{"compound": "Cmcm SrSn(111) on I-42m NiSi3P4(100), fit 2", "method": "r²SCAN+rVV10", "shortest distance across [Å]": 2.55, "interface dipole [eV]": -1.79}
{"compound": "Rh(001) deposited on polar orthorhombic hafnia-structured HfO₂(100)", "method": "r²SCAN+rVV10", "spacing [Å]": 1.56}
{"compound": "F-43m ZnS(100) on I-42d SiO2(100), fit 3", "method": "r²SCAN+rVV10 with HSE06 band edges", "valence offset (film less substrate) [eV]": 2.42, "conduction offset (film less substrate) [eV]": -2.00, "observed": "the interface of SiO2 with ZnS: valence band offset 2.8 eV (ZnS's edge is the higher, (111) face)"}
{"compound": "ScOBr/Sb₂Te₃ van der Waals heterostructure", "method": "HSE06 with r²SCAN's spin-orbit shift", "calculated lower sheet's gap [eV]": 0.718, "calculated upper sheet's gap [eV]": 4.83}
{"compound": "ZrB₁₂(110) on a ScPtSb(110) substrate", "method": "r²SCAN+rVV10", "shortest distance across [Å]": 2.11, "interface dipole [eV]": 1.06}
{"compound": "SrMg₂Sb₂(0001) on a BaZrO₃(110) substrate", "method": "r²SCAN+rVV10", "work of separation [J/m²]": 1.02, "shortest distance across [Å]": 1.93, "interface dipole [eV]": 0.836}
{"compound": "Nb₃Au(110) on an AlSb(110) substrate", "method": "r²SCAN+rVV10", "shortest distance across [Å]": 2.53, "interface dipole [eV]": -0.683}
{"compound": "tetragonal PbTiO₃(100) on a BaZrO₃(110) substrate", "method": "r²SCAN+rVV10", "work of separation [J/m²]": 2.10, "shortest distance across [Å]": 1.84, "interface dipole [eV]": -0.279}
{"compound": "P6222 TaGe2(0001) on P212121 As2O5(101)", "method": "r²SCAN+rVV10", "remark": "this method failed a lab check: work of separation", "work of separation [J/m²]": 2.16}
{"compound": "rhombohedral InTlS₂", "space_group": "R3̄m", "method": "DFT-HSE06", "calculated band gap [eV]": 1.29, "observed": "InTlS2 (layered, C2/c): band gap 2.28 eV (fundamental absorption edge)"}
{"compound": "antimony in silver at 800 K", "method": "DFT-r2SCAN", "free energy of segregation to grain boundaries [eV]": -0.148, "segregation energy at the deepest site [eV]": -0.431, "volume added per dissolved atom [Å³]": 8.05}
{"compound": "Ni(001) deposited on Li₂SiO₃(100)", "method": "r²SCAN+rVV10 with HSE06 band edges", "electron barrier [eV]": 2.90}
{"compound": "Im-3m V(100) on Cmcm InBr(010)", "method": "r²SCAN+rVV10 with HSE06 band edges", "remark": "this method failed a lab check: a barrier's change between two metals on one substrate", "electron barrier [eV]": 0.572, "hole barrier [eV]": 0.734}
{"compound": "Pd₂Si(101̄0) on an InPO₄(010) substrate", "method": "r²SCAN+rVV10", "shortest distance across [Å]": 1.66, "interface dipole [eV]": -1.95}
{"compound": "BeO(101̄0) grown on Li₃NbO₄(100)", "method": "r²SCAN+rVV10 with HSE06 band edges", "valence offset (film less substrate) [eV]": -0.148, "conduction offset (film less substrate) [eV]": 3.96}
{"compound": "Au(100) on a Ga₂Se₃(010) substrate", "method": "r²SCAN+rVV10", "remark": "this method failed a lab check: work of separation", "work of separation [J/m²]": 0.987}
{"compound": "Mn5Si3-type Zr₅Si₃", "method": "DFT-r2SCAN", "shear modulus [GPa]": 89, "Young's modulus [GPa]": 218, "observed": "Young's modulus 220 GPa"}
{"compound": "YN(100) grown on MgO(100)", "method": "r²SCAN+rVV10 with HSE06 band edges", "valence offset (film less substrate) [eV]": 3.17, "conduction offset (film less substrate) [eV]": -2.46}
{"compound": "Ta(110) on a CaF₂(111) substrate", "method": "r²SCAN+rVV10", "remark": "this method failed a lab check: work of separation", "work of separation [J/m²]": 0.586}
{"compound": "WSe₂/CdI₂ van der Waals heterostructure", "method": "r²SCAN+rVV10 with HSE06 band edges", "remark": "this method failed a lab check: barrier for holes", "hole barrier from the lower sheet into the upper [eV]": -1.43}
{"compound": "In0.0625Al0.9375As/In0.125Al0.0625Ga0.8125As0.625P0.375 on Al0.625Ga0.375As(001)", "method": "HSE06 + spin-orbit coupling", "electron barrier from the first layer into the second [eV]": -0.0420, "hole barrier from the first layer into the second [eV]": -0.349, "calculated first layer's gap [eV]": 1.94, "calculated second layer's gap [eV]": 1.55}
{"compound": "Mg(OH)2 on MoSi2N4", "method": "HSE06 with r²SCAN's spin-orbit shift", "calculated lower sheet's gap [eV]": 2.40, "calculated upper sheet's gap [eV]": 4.69}
{"compound": "tetragonal MoO₂(100) on a SrTiO₃(100) substrate", "method": "r²SCAN+rVV10", "shortest distance across [Å]": 1.79, "interface dipole [eV]": 1.25}
{"compound": "WSi₂(001)/TaON(111̄) interface", "method": "r²SCAN+rVV10 with HSE06 band edges", "remark": "this method failed a lab check: a barrier's change between two metals on one substrate", "electron barrier [eV]": 0.274, "hole barrier [eV]": 2.80}